formula & theory & volume [Å3/atom] & measured \\
\hline
NiAs-type nickel(II) telluride & MACE-MPA-0 (machine-learned potential) & 19 & volume 18.15 Å³/atom (diffraction) \\